First-principles data

r²SCAN gives Au1 Ba1 Mg1 Zn2 (Imm2) an average Bader charge of Ba of 1.23 e, an average Bader charge of Mg of 1.39 e, an average Bader charge of Au of -1.52 e and an average Bader charge of Zn of -0.55 e.

HSE gives F12 Mn3 Na1 Rb2 (P-1) a maximum magnitude of the atomic-sphere moment μ(Mn) of 3.29 μ_B.

r²SCAN+U predicts that Cl4 I2 Rb2 U1 (I4/mmm) has an average volume per atom of 38.0 Å³/atom.

r²SCAN+rVV10 gives Cl2 Cs5 Sb1 Se4 (Amm2) an energy above the ground-state hull of 76 meV/atom, an atomization energy per atom of 3.10 eV atom⁻¹, a ρ of 3.82 g/cm³ and a ΔH_f (incl. SOC) of -1.428 eV atom⁻¹.

r²SCAN+U predicts that Cl8 Li2 Pb1 Pu1 (P-1) has an average volume per atom of 28.6 Å³/atom.

r²SCAN shifted to the HSE06 gap predicts that O4 Y2 Zn1 (C2/m) has an E_onset (direct absorption, α = 1/μm) of 4.84 eV, a calculated blueshift of the absorption onset from the bandgap of 0.21 eV, an E_onset (direct absorption, α = 10/μm) of 6.29 eV, an α at 589 nm (direct transitions only) of 0.00 per μm and an ideal solar conversion efficiency of a 0.5 micron thick PV cell without phonon-assisted absorption of 0.0 %.

r²SCAN predicts that N3 Ni1 Sr1 (C2/m) has an elastic tensor component C46 of 0.4 GPa.

r²SCAN predicts that C1 Hf2 (Fd-3m) has an abs. cross section per particle volume (small sphere in water, 400–700 nm) of 22 μm²/μm³ and an abs. cross section per particle volume (small sphere in water, 700–1350 nm) of 5.5 μm²/μm³.

r²SCAN gives Al2 Co2 Fe1 Ir1 Ti2 (P-4m2) a magnetic moment on the titanium atom of -0.14 μ_B, a magnetic moment on the iron atom of 1.02 μ_B and a magnetic moment on the iridium atom of -0.09 μ_B.

r²SCAN gives Ca2 Cu1 In3 (Cm) a number of electrons in occupied 3d states per Cu atom of 9.8, an E_F-referenced center of mass of the occupied Cu 3d partial DOS of -2.91 eV, a number of electrons in occupied 5s states per In atom of 1.3, an E_F-referenced center of mass of the occupied In 5s partial DOS of -5.65 eV, a number of electrons in occupied 5p states per In atom of 2.7 and an E_F-referenced center of mass of the occupied In 5p partial DOS of -2.32 eV.

r²SCAN predicts that Mn1 Rh2 Zr1 (Fm-3m) has an electronic DOS at the Fermi energy of 0.29 per eV per atom.

r²SCAN predicts that Ir2 Nb1 Sb2 Sc1 (Pmn21) has a number of electrons in occupied 5s states per Sb atom of 1.5, an occupied Sb 5s band center relative to the valence band maximum of -10.39 eV, a number of electrons in occupied 5p states per Sb atom of 3.5 and an occupied Sb 5p band center relative to the valence band maximum of -3.91 eV.

r²SCAN+rVV10 predicts that C6H9FO4 (P212121) has an average volume per atom of 8.5 Å³/atom. In the lab, it shows a volume of 8.98 Å³/atom (150 K, diffraction).

r²SCAN predicts that Ag5 Pd2 Sr4 (P2/m) has a width of the energy range where the principal components of Re ε differ in sign of 0.00 eV and an absorptive part ε_2 of the interband dielectric function averaged from 800 to 2500 nm of 18.

HSE gives F6 Mn1 Mo1 (R-3) a maximum magnitude of the atomic-sphere moment μ(Mn) of 4.27 μ_B and a maximum magnitude of the atomic-sphere moment μ(Mo) of 1.10 μ_B.

HSE predicts that Bi1 La2 Sb1 Te2 (P-4m2) has a calculated band gap including spin-orbit coupling of 0.00 eV.

r²SCAN gives Mo2 O8 Sm1 Tl1 (P4/nnc) a number of electrons in occupied 4d states per Mo atom of 3.4, an occupied Mo 4d band center relative to the valence band maximum of -3.87 eV, a number of electrons in occupied 2p states per O atom of 4.7 and an occupied O 2p band center relative to the valence band maximum of -2.15 eV.

r²SCAN predicts that Ca1 Mn4 P12 (Im-3) has a color coordinate L* of 73, a CIE a* of -1, a yellowness (b*) of -2 and a C* of 3.

r²SCAN gives Cu1 Ni3 Sr3 (Cmcm) a plasma frequency of 2.51 eV, a Fermi velocity v_F (rms) of 2.93 ×10⁵ m/s, a ρ_0λ product of 24.6 ×10⁻¹⁶ Ω m², a ħω_p,min of 2.21 eV, a maximum plasma frequency of 2.89 eV and a resistivity–mean free path product along the best axis of 19.7 ×10⁻¹⁶ Ω m².

r²SCAN predicts that Al1 Au2 La1 Si1 (P4/nmm) has a mean La Bader volume of 21.6 Å³, a mean Au Bader volume of 27.3 Å³, a mean Al Bader volume of 8.9 Å³ and a mean Si Bader volume of 15.6 Å³.

r²SCAN gives Ag1 N1 Ni1 Sr2 (P4/mmm) a ρλ figure of merit along the worst transport axis of 31.2 ×10⁻¹⁶ Ω m² and a transport spin polarisation of -28 %.

r²SCAN predicts that Ag1 Ca2 Cu3 Ge4 (P-4m2) has an abs. cross section per particle volume (small sphere in water, 400–700 nm) of 28 μm²/μm³ and an abs. cross section per particle volume (small sphere in water, 700–1350 nm) of 4.2 μm²/μm³.

r²SCAN+rVV10 gives Ba1 Sb2 Zn2 (Pnma) a G-modulus of 25.0 GPa, a Young's modulus of elasticity of 63.9 GPa, a Poisson's coefficient ν of 0.28, a ρ of 6.21 g/cm³, a bulk modulus −V(∂P/∂V) of 47.1 GPa and an A^U of 0.19.

r²SCAN predicts that Ce3 In1 (Pm-3m) has a shortest Ce–Ce bond length of 3.46 angstrom and a first-neighbor distance r(Ce–In) of 3.46 angstrom.